[HSE06@PBE] Zn3S2Se (Cm, no. 8), -2.4% [100] uniaxial strain: calculated band gap = 2.9 eV
[PBE0@PBE] HfS2 (Fd-3m), +1% biaxial strain in the (111) plane: calculated band gap = 2.2 eV [measured: unstrained HfS2 (C6): band gap 1.96 eV (indirect)]
[HSE06] CuAlCl4 (P2/m, no. 10), -1.2% [100] uniaxial strain: calculated band gap = 3.6 eV [measured: unstrained CuAlCl4 (P-42c): optical gap 4.3 eV (powder, diffuse reflectance edge)]
[HSE06@PBE] HfGeSi4N8 (Pm), -2.4% biaxial strain in the (001) plane: calculated band gap = 3.9 eV
[HSE06@PBE] t-HfO2, 7.5 GPa: calculated band gap = 6.4 eV [measured: HfO2 (phase not stated) at ambient pressure: band gap 5.8 eV]
[PBEsol] GaAl2B2As5 (Imm2, no. 44), -2% [100] uniaxial strain: calculated band gap = 0.2 eV
[HSE06] Mg3SSeTe (P3m1, no. 156): calculated band gap = 2.3 eV
[PBE0@PBE] Cd2Zn2S3Se (P3m1, no. 156), +3% (0001) biaxial strain: calculated band gap = 2.9 eV
[HSE06@PBE] Ge3N4 (I-43d, no. 220), -0.75% (110) biaxial strain: calculated band gap = 3.1 eV
[PBE0@PBE] antifluorite Li2Te, +2.25% [001] uniaxial strain: calculated band gap = 3.8 eV
[PBE0] Ga3PAs2 (P3m1, no. 156): calculated band gap = 2.6 eV
[PBE] GeSSe, nanosheet, isotropic in-plane strain of +1.5%: calculated band gap = 0.2 eV